Calculated properties

Crystal & Symmetry & System & Functional & Result & measured \\
\hline
ordered Ga0.5Al0.5P & P3m1 & - & r²SCAN & mass density 3.22 g/cm³; energy relative to the most stable decomposition products 11 meV/atom; atomisation energy per atom 3.93 eV atom⁻¹ & - \\
Ag1 Al1 Hg2 Te4 & I-42m & temperature: 600, bands: hse06, carriers: holes, doping: 19 & derived from AMSET without the carriers' screening of phonons (r2SCAN's bands fitted to HSE06's, with spin-orbit coupling), and from the phonons' Boltzmann equation (r2SCAN+rVV10) & dimensionless figure of merit at 600 K, optimized over hole concentration, with the phonon thermal conductivity scaled from 300 K 1.19 & - \\
Fe3 Ni1 & P4/mmm & - & r²SCAN & mean atomic volume 11.6 Å³ per atom & - \\
Ca3 Sn1 Te4 & R-3m & carriers: holes, per-atom: 0.1 & r²SCAN & r2SCAN Tc for p-type doping of 0.1 holes per atom 8.8 K; anisotropic Tc at a doping of 0.1 holes per atom (r2SCAN) 9.5 K; r2SCAN λep at a hole doping of 0.1 h⁺/atom 1.32; r2SCAN ωln for hole doping of 0.1 per atom 7.2 meV & - \\
Au2 Mg1 O4 & P21/c & - & r²SCAN & mean atomic volume 13.0 Å³ per atom & - \\
double perovskite LiLa2NbO6 & - & - & r²SCAN & net magnetic moment μ 0.00 μB/atom & - \\
β-NbON & - & start: r²SCAN & G0W0@r2SCAN & smallest direct energy gap from single-shot GW with r²SCAN orbitals and eigenvalues 2.64 eV; difference between the direct and fundamental band gaps (G0W0 from r2SCAN) 0.17 eV & NbON (P21/c): band gap = 2.1 eV (film) \\
Cs4 Pd1 & Cmcm & - & r2SCAN+rVV10 & mean atomic volume 77.5 Å³ per atom & - \\
Cu3 Ga1 S4 & P3m1 & - & r²SCAN & enthalpy of formation -0.35 eV atom⁻¹ & - \\
O8 Tl1 V3 & P21/m & - & HSE06 & calculated direct band gap 2.86 eV & - \\
SnTa2O6 & R3m & - & r²SCAN & net magnetic moment μ 0.00 μB/atom & - \\
NaAu2Tl & Pmma & - & r²SCAN & bulk modulus 42 GPa & - \\
Mn2 Ti1 & P63/mmc & - & r2SCAN, from the optical spectrum & plasma frequency ωp of the free electrons 2.01 eV & - \\
B2 Ca1 O4 & C2/c & - & r²SCAN & mean atomic volume 11.0 Å³ per atom & B2 Ca1 O4 (Pccn): volume = 10.35 Å³/atom (diffraction) \\
Ba1 F1 Sr1 & P4/nmm & - & r²SCAN & minimum ħω_p over polarizations 0.73 eV; median-to-maximum ratio of the plasma frequencies along the three principal axes 1; flat-surface absorptance averaged over the solar spectrum 51 %; daylight transmittance at a film thickness of 10 nm 66 %; plasmonic quality factor −ε1/ε2 at 633 nm 0.77; reflectance R at λ = 633 nm 49 % & - \\
Mg2SeS & P-4m2 & temperature: 300 & Boltzmann equation in PET-MAD, on a structure that the potential relaxed and DFT didn't & direction-averaged lattice thermal conductivity at 300 K from the phonon BTE with a machine-learning interatomic potential 21.51 W m⁻¹ K⁻¹; largest principal value of the lattice thermal conductivity tensor at 300 K (machine learning interatomic potential, phonon BTE) 23.22 W m⁻¹ K⁻¹; smallest principal value of the MLIP-based BTE lattice thermal conductivity tensor at 300 K 18.09 W m⁻¹ K⁻¹; κL,max/κL,min at 300 K (MLIP, BTE) 1.28; Tr(κL)/3 of the isotope-pure crystal at 300 K from the phonon Boltzmann equation with an ML interatomic potential 23.14 W m⁻¹ K⁻¹; average phonon linewidth-to-frequency ratio at 300 K from the Boltzmann transport equation with a machine-learned interatomic potential 0.65 % & - \\